Simulation summary

Within SevenNet-0 (machine-learned potential), rhombohedral InGaAl2O6 [No. 146] is found to have an average volume per atom of 10.0 Å³/atom.
Within r²SCAN, vacancy-ordered double perovskite cesium hexachloroplatinate is found to have an average volume per atom of 30.7 Å³/atom. Experimentally, it has a volume of 29.35 Å³/atom (diffraction).
Within PET-OMat-S (machine-learned potential), orthorhombic Cu4Ag2GaSn [No. 38] is found to have an average volume per atom of 15.3 Å³/atom.
orthorhombic GeTe (germanium telluride) [No. 72] was studied in LDA, where its average volume per atom equals 33.9 Å³/atom. Experimentally, GeTe (Fm-3m) has a volume of 26.81 Å³/atom (diffraction).
Within MACE-MPA-0 (machine-learned potential), cubic Mg2AlTaO6 [No. 225] is found to have an average volume per atom of 11.1 Å³/atom.
Within PBEsol, tetragonal PtCuS2 [No. 123] is found to have an average volume per atom of 14.9 Å³/atom.
Within PBEsol, YInAl2O6 [Imm2] is found to have an average volume per atom of 10.1 Å³/atom.
paradamite (HZn2AsO5) was studied in PBEsol, where its average volume per atom equals 11.5 Å³/atom. Experiment gives it a volume of 11.64 Å³/atom (diffraction).
Within PBE, tetragonal LaNO4 [No. 141] is found to have an average volume per atom of 12.6 Å³/atom.
CsGaS2-mC16 [No. 15] was studied in PET-OMAD-S (machine-learned potential), where its average volume per atom equals 30.2 Å³/atom. Experimentally, it has a volume of 30.83 Å³/atom (diffraction).
Within PET-OMat-S (machine-learned potential), orthorhombic MgY2NiCu [No. 65] is found to have an average volume per atom of 21.0 Å³/atom.
orthorhombic PdNiGaAs [No. 31] was studied in r²SCAN, where its average volume per atom equals 14.9 Å³/atom.
monoclinic GeHf2N4 [No. 6] was studied in PBEsol, where its average volume per atom equals 15.0 Å³/atom.
tetragonal Sn3PbSeS3 [No. 123] was studied in PET-MAD-S 1.6 (machine-learned potential), where its average volume per atom equals 26.0 Å³/atom.
Within rVV10, hexagonal Sn2GeSi3C6 [No. 189] is found to have an average volume per atom of 17.1 Å³/atom.
ilmenite cadmium metastannate was studied in SevenNet-0 (machine-learned potential), where its average volume per atom equals 13.6 Å³/atom.